Calculated properties

monoclinic Na₂TlLuO₄ [P2/m] by r2SCAN meta-GGA → magnetization M 0.00 μ_B/atom
cubic Mn₃AlC [Pm-3m] by r2SCAN meta-GGA → magnetization M 0.00 μ_B/atom [expt.: net moment 0.72 μB/atom (extrapolated to 0 K, from the saturation magnetisation, on an induction-melted alloy)]
tetragonal Er₂Yb₂Mg₃ [I4/mmm] by DFT (PBE) (remark: 4f moments left out) → magnetization M 0.00 μ_B/atom
K2Co(SeO4)2·2H2O [P-1] by r2SCAN+U → magnetization M 0.00 μ_B/atom
orthorhombic Li₃AuO₄ [Cmmm] by r2SCAN meta-GGA → magnetization M 0.00 μ_B/atom
cubic Tl₂MnCl₆ [Fm-3m] by DFT (PBE) → magnetization M 0.00 μ_B/atom
cubic Cs₂KLaCl₆ [Fm-3m] by r2SCAN0 → magnetization M 0.00 μ_B/atom
TlZnVO4 [R3] by r2SCAN meta-GGA → magnetization M 0.00 μ_B/atom
rhombohedral nickel ditelluride [R-3m] by r2SCAN meta-GGA → magnetization M 0.00 μ_B/atom
cubic Lu₃Ni₃Pb₄ [I-43d] by r2SCAN meta-GGA → magnetization M 0.00 μ_B/atom
orthorhombic CaMg₂Cu₃As₃ [Amm2] by HSE06 hybrid DFT → magnetization M 0.00 μ_B/atom
Mg4NiS5 [P-3m1] by r2SCAN meta-GGA (remark: the magnetic order is undecided) → magnetization M 0.20 μ_B/atom
tetragonal Na₃TlPb₄ [I4₁22] by r2SCAN meta-GGA → magnetization M 0.00 μ_B/atom
Li2Si2S5 [I-4] by r2SCAN meta-GGA → magnetization M 0.00 μ_B/atom
Li2MnN2 [Ibam] by r2SCAN+rVV10 → magnetization M 0.00 μ_B/atom
tetragonal MnTiVO₄ [P4₁22] by r2SCAN+U → magnetization M 0.00 μ_B/atom